Simulation summary

formula; space group; functional; volume [Å³/atom]; experiment
TiWO4; Pc; DFT (PBEsol); 9.9; -
clinopyroxene MgGeO3; -; rigid-ion Morse (force field); 11.6; volume 10.88 Å³/atom (293 K, diffraction)
corundum-type Ti2O3; R-3c; SevenNet-l3i5 (machine-learned potential); 10.6; volume 10.53 Å³/atom (diffraction)
Cs2MnHgF6; No. 225; DFT (PBE); 22.4; -